First-principles data

According to HSE06, RhNiCuSi [F-43m] (remark: without LO-TO splitting) has a highest zone-center phonon frequency of 273 cm⁻¹.

At the LDA level, orthorhombic PtMgO3 [Cmcm] (remark: without LO-TO splitting) shows a highest zone-center phonon frequency of 727 cm⁻¹.

At the PBEsol level, scheelite-type YVO4 [I41/a] (-1% uniaxial strain along [001]) (remark: without LO-TO splitting) shows a highest zone-center phonon frequency of 833 cm⁻¹. Measurements on unstrained YVO4 (I41/a) find a highest zone-centre phonon of 828 cm⁻¹ (Raman scattering).

According to MACE-MPA-0 (machine-learned potential), tetragonal Ni2GeS4 [I-42m] (remark: without LO-TO splitting) has a highest zone-center phonon frequency of 329 cm⁻¹.

At the MACE-MPA-0 (machine-learned potential) level, InAl2As3 [I-4m2] (on the lattice of InAl2P3) (remark: without LO-TO splitting) shows a highest zone-center phonon frequency of 385 cm⁻¹.

According to PET-OMat-S (machine-learned potential), tetragonal Zn6CdSnSe8 [P-42m] (remark: without LO-TO splitting) has a highest zone-center phonon frequency of 208 cm⁻¹.

According to PBEsol, Al3In2As5 [Imm2] (remark: without LO-TO splitting) has a highest zone-center phonon frequency of 350 cm⁻¹.

At the PBEsol level, rhombohedral NiCaF6 [R-3] (+4.5% strain along [1-100], no Poisson relaxation) (remark: without LO-TO splitting) shows a highest zone-center phonon frequency of 622 cm⁻¹.

At the HSE06 level, tetragonal CoRh2Sb [I4/mmm] (remark: without LO-TO splitting) shows a highest zone-center phonon frequency of 226 cm⁻¹.

According to optB88-vdW, tetragonal LaMgGe2 [P4/mmm] (remark: without LO-TO splitting) has a highest zone-center phonon frequency of 197 cm⁻¹.

At the r2SCAN level, Ni2In-type CoMnGe ((10-10) biaxial strain, ε = +1.6%) (remark: without LO-TO splitting) shows a highest zone-center phonon frequency of 282 cm⁻¹.

At the HSE06 level, ScGe [Cmcm] (+1.6% biaxial strain in the (001) plane, other dimensions held) (remark: without LO-TO splitting) shows a highest zone-center phonon frequency of 260 cm⁻¹.